DFT results

| Crystal | lab value | Functional | Lattice parameter a [Å] | Cell parameter along the b axis [Å] | Lattice parameter c [Å] | Density [g/cm^3] | ⟨d_NN⟩ [Å] | d_min(O–first shell) [Å] |
|---|---|---|---|---|---|---|---|---|
| ferroelectric orthorhombic ZrO2 | a = 5.26, b = 5.068, c = 5.077 Å (diffraction, on the paper's own axes); ZrO2 (phase not stated): density = 5.76 g/cm³ | GGA-PBE | 5.324 | 5.102 | 5.130 | 5.874 | 2.077 | 2.047 |